CuCrO2 (R-3m, #166) / r2SCAN+U, at 300 K with vibrations / V(300 K) from r2SCAN+U including phonons 11.03 Å^3/atom [measured: volume = 10.91 Å³/atom (diffraction)]
Mo2O3 (R-3c, #167) / r2SCAN+U, at 300 K with vibrations / V(300 K) from r2SCAN+U including phonons 12.12 Å^3/atom